Computed values

formula	symmetry	system	experiment	functional	remark	result
delta′-NbN	-	-	-	DFT-PBEsol	without LO-TO splitting	maximum zone-center phonon frequency (no LO-TO splitting) 661 cm-1
Ti-Ag-In compound TiAgIn2	P3m1	-	-	MACE-MPA-0 (machine-learned potential)	doubtful: the cell is unstable against strain in DFT	c11 72.23 GPa; c12 57.84 GPa; c13 39.76 GPa; c33 88.49 GPa; c44 -11.52 GPa
B2 W0.5Mo0.5	-	-	-	DFT-PBE	doubtful	average band velocity magnitude at EF 5.808 10⁵ m/s
A15 Mo3Ga	Pm-3n	-	-	DFT-PBEsol	-	Poisson's ratio (Voigt–Reuss–Hill average) 0.282; longitudinal acoustic velocity (polycrystalline average) 6.475 km/s; polycrystalline transverse sound velocity 3.570 km/s; Debye temperature (elastic) 482.0 K
MgCaO2 (magnesium calcium oxide)	R-3m	-	-	DFT-PBEsol	-	lowest zone-center optical phonon frequency (negative if imaginary) 208.3 cm-1; lattice thermal conductivity at 300 K, averaged over x, y and z 14.98 W m-1 K-1; phonon thermal conductivity κph in the plane normal to c at 300 K 14.31 W m-1 K-1; phonon thermal conductivity along the c-axis at 300 K 16.31 W m-1 K-1; isotopically pure lattice thermal conductivity κ_pure at 300 K, averaged over x, y and z 15.53 W m-1 K-1
NiAs-type TiAs	P63/mmc	-	-	DFT-PBE	-	electronic DOS in a window of about ±0.2 eV centered on the Fermi energy 0.819 states/eV per atom
GaBPSb	P3m1	-	-	DFT-PBE	-	formation energy per atom 0.0 eV/atom
WTaGe2Si2	P4mm	-	-	DFT-PBEsol	without LO-TO splitting	maximum zone-center phonon frequency (no LO-TO splitting) 358 cm-1
Lu2HfB6	R-3m	-	-	DFT-PBEsol	-	formation energy per atom -0.9 eV/atom
TaRuNiAl	P4mm	-	-	SevenNet-0 (machine-learned potential)	doubtful: it relaxed to a cell whose proportions differ from the given one's by over 8%	V/N 14 Å³ per atom
ordered Ge0.5Si0.5O2	Cmmm	-	-	DFT-PBEsol	-	volumetric mass density 5.313 g/cm³; ⟨dNN⟩ 1.806 Å; unit cell dimension a 6.053 Å; b lattice parameter 6.120 Å; unit-cell parameter c 2.779 Å; average distance from the Ge site to its 6 nearest neighbors 1.878 Å
Mo2ZrCN2	P3m1	-	-	DFT (r2SCAN)	-	V/N 11 Å³ per atom
rutile SnO2	P42/mnm	+1.5% biaxial strain in the (001) plane	-	DFT-PBEsol	-	εzz (z normal to the (001) plane) -1.000 %
TiNbGe (titanium niobium germanide)	P3m1	-	-	PET-MAD-S 1.6 (machine-learned potential)	doubtful: it relaxed to a cell whose proportions differ from the given one's by over 8%	c11 143.1 GPa; c12 100.4 GPa; c13 116.3 GPa; c33 193.6 GPa; c44 37.35 GPa
CaCdC2O6	R-3	-	-	PBE+D3	-	theoretical band gap 3.6 eV
rock-salt ScS	-	uniaxial strain ∥ [001]: +2.4%	unstrained ScS (Fm-3m): resistivity = 20 μΩ cm (300 K); unstrained ScS (rocksalt, Fm-3m): electron–phonon coupling constant = 0.61 (ceramic, by McMillan's formula, specific heat with McMillan formula)	DFT (r2SCAN)	doubtful	phonon resistivity ρph perpendicular to c at T = 300 K 49.36 uOhm cm; phonon contribution to the c-axis resistivity at 300 K 69.72 uOhm cm; electron-phonon mass enhancement parameter λ 1.599; mean free path le of conduction electrons at 300 K 1.871 nm